DFT results

Sr₂Ca₃Bi₂O₂ in P4̄m2, #115 by MACE-MPA-0 (machine-learned potential) → formation energy per atom -1.81 eV per atom
BaGeTeO₆ in P6̄c2, #188 by PBEsol (remark: doubtful) → reciprocal of the direction-averaged inverse hole effective mass 1.693 m0
tiemannite (HgSe) by r2SCAN → volume per atom 29.7 Å3/atom [measured: volume = 27.98 Å³/atom (diffraction)]
MoCrN in P4/nmm, #129 by PBEsol+DMFT → maximum long-time d-shell magnetic moment in the paramagnetic phase 0.171 μ_B, largest instantaneous d-electron local moment 1.919 μ_B, mass enhancement m*/m 1.236